Calculated properties

La2RhZn7 intermetallic (P-4m2) | r²SCAN | Zn–Zn nearest-neighbor distance: 2.49 Å | nearest-neighbour Rh–Zn distance: 2.52 Å | nearest-neighbour La–Rh distance: 3.26 Å
yttrium chromium molybdenum oxide (YCrMoO6) (P-31c) | r²SCAN+U | Nv at 300 K: 6.2e+20 cm^-3 | E(VB) − E(VB−1) in the spin channel of the valence-band maximum: 0.00 eV | E_VBM − E_VBM(opposite spin): 1.34 eV
ScAu2Al intermetallic (P6_3/mmc) | r²SCAN | calculated band-gap energy: 0.0 eV [experimental value: ScAu2Al (Fm-3m): band gap 0 eV (a metal, no gap)]
Ba7Ti(BO3)6 (R-3) | r²SCAN | C15: 0.3 GPa
calcium copper germanide (Ca2CuGe3) (Fmmm) | r²SCAN | resistivity–mean free path product along the worst axis: 106 ×10⁻¹⁶ Ω m²
Ti8Ta2Rh (C2/m) | r²SCAN | ħω_p: 2.44 eV | vF,rms: 1.98 ×10⁵ m/s | product of electrical resistivity ρ and carrier mean free path λ: 18.4 ×10⁻¹⁶ Ω m² | minimum plasma frequency: 2.28 eV | highest plasma frequency ωp in any direction: 2.67 eV | resistivity × MFP along the best axis: 16.3 ×10⁻¹⁶ Ω m²
Ti2NiPt2CuZn2 (P-4m2) | r²SCAN | 3d-projected electron count per Ti site in the occupied bands: 3.0 | centroid of the occupied Ti 3d PDOS (EF = 0): -2.50 eV | 3d-projected electron count per Ni site in the occupied bands: 8.9 | centroid of the occupied Ni 3d PDOS (EF = 0): -2.27 eV | 5d-projected electron count per Pt site in the occupied bands: 9.0 | centroid of the occupied Pt 5d PDOS (EF = 0): -4.19 eV
In4GeSb2Te (I-42m) | GW (G0W0@HSE06) | calculated band-gap energy: 0.4 eV
YAlGeO5 (C2/c) | r²SCAN | calculated band-gap energy: 4.2 eV
Pd2ZnAl6 intermetallic (C2/m) | r²SCAN | unscreened intraband plasma energy: 5.16 eV | minimum Drude plasma frequency over polarization directions: 4.77 eV | position of the lowest plasmon resonance: 16.44 eV | −Re(ε)/Im(ε) at a wavelength of 633 nm: 0.91 | solar absorptance of an opaque sample: 25 % | visible light transmission (VLT) through a 10 nm film: 18 %
Mn2ZrF8 (I-4) | r²SCAN+U shifted to the HSE06 gap | photon energy at which the direct absorption coefficient reaches 1 μm⁻¹: 6.42 eV | calculated energy difference ΔE (absorption onset minus band gap): 0.55 eV | photon energy at which the direct absorption coefficient reaches 10 μm⁻¹: 6.89 eV | 589 nm absorption coefficient due to k-conserving transitions: 0.00 per μm | ideal PCE at 0.5 μm absorber thickness (direct transitions only): 0.0 %
ScNb2Co9 intermetallic (R-3m) | r²SCAN | electric field gradient Vzz at Sc: 2.90 ×10²¹ V/m² | EFG asymmetry parameter η at the Sc site: 0.00 | abs(CQ) for Sc: 15.4 MHz | max. NQR freq. (Sc): 3.30 MHz | electric field gradient Vzz at Nb: 6.32 ×10²¹ V/m² | EFG asymmetry parameter η at the Nb site: 0.00
potassium yttrium fluoride (KY3F10) (Fm-3m) | r²SCAN | B/G: 2.04 | longitudinal sound velocity: 6.03 km s⁻¹ | transverse wave speed cT: 3.28 km s⁻¹ | average acoustic velocity: 3.66 km s⁻¹ | Debye temperature: 455 K | κL,min: 1.2 W/(m K)
barium platinum antimonide (Ba6Pt3Sb) (P2_1/m) | r²SCAN | 5p-projected electron count per Ba site in the occupied bands: 6.0 | centroid of the occupied Ba 5p PDOS (EF = 0): -14.06 eV | 5d-projected electron count per Pt site in the occupied bands: 9.6 | centroid of the occupied Pt 5d PDOS (EF = 0): -2.79 eV | 5s-projected electron count per Sb site in the occupied bands: 1.8 | centroid of the occupied Sb 5s PDOS (EF = 0): -8.46 eV
strontium nickel copper silicide (SrNiCuSi) (P-3m1) | r²SCAN | resistivity–mean free path product along the worst axis: 106 ×10⁻¹⁶ Ω m²
strontium lanthanum oxide (SrLa2O4) (Cmcm) | r²SCAN | Bader partial charge averaged over Sr sites: 1.59 e | Bader partial charge averaged over La sites: 2.06 e | Bader partial charge averaged over O sites: -1.43 e
sodium erbium selenide (NaErSe2) (R-3m) | r²SCAN | average electron effective mass: 0.51 m_e
Ti5NbRu6 (Immm) | r²SCAN | average volume of titanium atoms by Bader partitioning: 9.2 Å^3 | average volume of niobium atoms by Bader partitioning: 12.8 Å^3 | average volume of ruthenium atoms by Bader partitioning: 19.5 Å^3
CaMg6In4 (P-6m2) | r²SCAN | ħω_p: 4.31 eV | vF,rms: 7.57 ×10⁵ m/s | product of electrical resistivity ρ and carrier mean free path λ: 20.9 ×10⁻¹⁶ Ω m² | minimum plasma frequency: 4.16 eV | highest plasma frequency ωp in any direction: 4.59 eV | resistivity × MFP along the best axis: 17.9 ×10⁻¹⁶ Ω m²
magnesium scandium indium iodide (MgScInI6) (P312) | r²SCAN+rVV10 shifted to the HSE06 gap | calculated energy difference ΔE (absorption onset minus band gap): 0.24 eV | photon energy at which the direct absorption coefficient reaches 10 μm⁻¹: 2.73 eV | 589 nm absorption coefficient due to k-conserving transitions: 0.00 per μm | ideal PCE at 0.5 μm absorber thickness (direct transitions only): 10.4 %
lanthanum scandium zinc oxide (La2ScZnO) (P4/mmm) | r²SCAN | spectral width of the hyperbolic regime: 0.00 eV | ⟨ε2^inter⟩ (800–2500 nm): 30
Sc5Zn4Ga intermetallic (P4/mmm) | r²SCAN | Bader partial charge averaged over Sc sites: 1.43 e | Bader partial charge averaged over Zn sites: -1.42 e | Bader partial charge averaged over Ga sites: -1.50 e
Rh6IrCu (C2/m) | r²SCAN | nearest-neighbour Rh–Cu distance: 2.65 Å | nearest-neighbour Rh–Ir distance: 2.66 Å | Rh–Rh nearest-neighbor distance: 2.66 Å
HfPd6Ga (P4/mmm) | r²SCAN | Re(ε) at 633 nm: 10 | ε2 at 633 nm: 30